Calculated properties

Rb6K2Na3InAl4F24 in No. 166 / DD-RSH-CAM with spin-orbit coupling / calculated band-gap energy 7.38 eV
Li2GdScNb20O32 in P1 / HSE06 / calculated band-gap energy 1.07 eV
Li8Zn2As2Se3 in No. 166 / HSE06 / calculated band-gap energy 1.58 eV
MgB2C2 in Cmce / HSE06 / calculated band-gap energy 1.88 eV
X2 phase YSO / HSE06 / calculated band-gap energy 6.51 eV [experiment: optical gap 6.69 eV (8 K)]
ScZrHgB3 in No. 164 / r²SCAN / calculated band-gap energy 0.00 eV
BaHf(BO3)2 in No. 148 / r²SCAN / calculated band-gap energy 5.42 eV
KBa15Fe8S32 in No. 8 / HSE06 / calculated band-gap energy 0.00 eV
Cs6Tl2YTe4F23 in P-1 / HSE06 / calculated band-gap energy 2.67 eV
CaSc8In22TcS48 in No. 146 / HSE06 / calculated band-gap energy 1.97 eV
calcium indium sulfide (CaIn2S4) in No. 62 / HSE06 / calculated band-gap energy 2.97 eV [experiment: CaIn2S4 (Fd-3m): band gap 1.98 eV]
HgTiO3 in R3c / HSE06 / calculated band-gap energy 2.82 eV